Simulation summary

Q: What does DFT (PBEsol) give for ZnCd$_{5}$S$_{4}$Se$_{2}$ in Cm?
A: The cell volume per atom is 24.8 Å^3/atom.

Task: estimate the DFT (PBEsol) result for Sc$_{3}$In$_{2}$N$_{5}$ in I4/mmm.
Answer: cell volume per atom 11.8 Å^3/atom

Task: estimate the HSE06+D3 result for SeTe$_{2}$ in P1.
Answer: cell volume per atom 32.5 Å^3/atom

Task: estimate the DFT (LDA) result for HfNbS$_{2}$Te$_{2}$ in P3m1.
Answer: cell volume per atom 23.1 Å^3/atom

Q: What does mBEEF give for CsIF$_{6}$ in R$\bar{3}$m?
A: The cell volume per atom is 20.1 Å^3/atom.

Q: What does DFT (PBEsol) give for Pb$_{4}$SSe$_{2}$Te in P4/mmm (-1% biaxial strain parallel to (001))?
A: The cell volume per atom is 28.5 Å^3/atom.

Q: What does DFT (r2SCAN) give for α-rhombohedral B (pressure: 2.5 GPa)?
A: The cell volume per atom is 7.1 Å^3/atom.
In experiments on B (R-3m) at ambient pressure, the volume is 7.32 Å³/atom (diffraction).

Q: What does DFT (PBEsol) give for AgLaZnIn2 in I-4m2?
A: The cell volume per atom is 23.2 Å^3/atom.